- TiVO4 (P2/c): r2SCAN+U V/N 10.0 Å3/atom
- MnAs2 (I212121): r2SCAN meta-GGA V/N 22.4 Å3/atom
- stannic fluoride (C2/c): GGA-PBE V/N 24.2 Å3/atom [experimental value: SnF4 (I4/mmm): volume 13.01 Å³/atom (diffraction)]
- Rb3Sb7 (R3m): r2SCAN+rVV10 V/N 46.0 Å3/atom
- LiNiCdIn (F-43m): r2SCAN meta-GGA V/N 15.8 Å3/atom
- zircon-type TmCrO4: r2SCAN+U V/N 12.6 Å3/atom [experimental value: volume 12.74 Å³/atom (diffraction)]
- mercury monochloride (Pna21): r2SCAN+rVV10 V/N 26.0 Å3/atom [experimental value: HgCl (I4/mmm): volume 27.35 Å³/atom (diffraction)]
- LaMg2RuO6 (R-3): r2SCAN+rVV10 V/N 13.1 Å3/atom
- Li4Sr3Ge2N6 (C2/m): HSEsol V/N 12.7 Å3/atom [experimental value: volume 12.94 Å³/atom (diffraction)]
- TbRh2Zn (Fm-3m): GGA-PBE V/N 16.9 Å3/atom
- cobalt monoboride (Pm-3m): GGA-PBE V/N 7.6 Å3/atom [experimental value: CoB (Pnma): volume 7.86 Å³/atom (diffraction)]
- sodium auride (P63/mmc): r2SCAN meta-GGA V/N 21.2 Å3/atom
- CaFe2O5 (C2/c): r2SCAN meta-GGA V/N 11.5 Å3/atom
- GdAlWO6 (P312): r2SCAN+U V/N 12.0 Å3/atom
- TlCl2 (I41/a): HSEsol V/N 31.0 Å3/atom
- Mn4O5 (P2/c): r2SCAN meta-GGA V/N 11.3 Å3/atom
- Li3Mn2NbO6 (C2/m): r2SCAN+U V/N 10.1 Å3/atom
- Hf2NSe2 (P-3m1): r2SCAN+rVV10 V/N 18.7 Å3/atom
- BaRuSbF (P4/mmm): r2SCAN meta-GGA V/N 22.9 Å3/atom
- LaFeTeO6 (P-31c): HSE06 hybrid DFT V/N 13.5 Å3/atom
- LiCa2CuPb5 (P4/mmm): GGA-PBE V/N 28.8 Å3/atom
- Ba2CoO3I (P4/nmm): r2SCAN+U+rVV10 V/N 20.4 Å3/atom
- titanous chloride (Fddd): r2SCAN+U+rVV10 V/N 24.1 Å3/atom [experimental value: TiCl3 (R-3): volume 24.04 Å³/atom (diffraction)]
- TlPdSb2O8 (Immm): r2SCAN meta-GGA V/N 12.5 Å3/atom
- hexagonal Na3P (P63/mmc): HSE06 hybrid DFT V/N 23.1 Å3/atom [experimental value: volume 23.32 Å³/atom (165 K, diffraction)]
- CaHgTl (P63mc): r2SCAN meta-GGA V/N 27.0 Å3/atom
- Re4Ir5Zn (P-6m2): GGA-PBE V/N 14.6 Å3/atom
- TaNi5IrSi (P4/mmm): r2SCAN meta-GGA V/N 11.8 Å3/atom
- RbScO2 (P63/mmc): GGA-PBE V/N 15.0 Å3/atom [experimental value: volume 14.63 Å³/atom (diffraction)]
- V3CAs (Pnma): r2SCAN meta-GGA V/N 12.0 Å3/atom [experimental value: V3CAs (Cmcm): volume 12.21 Å³/atom (diffraction)]
- RhBiSb (P21/c): r2SCAN meta-GGA V/N 23.5 Å3/atom
- Ca2Au3Ga3Ge2 (P-4m2): r2SCAN meta-GGA V/N 20.3 Å3/atom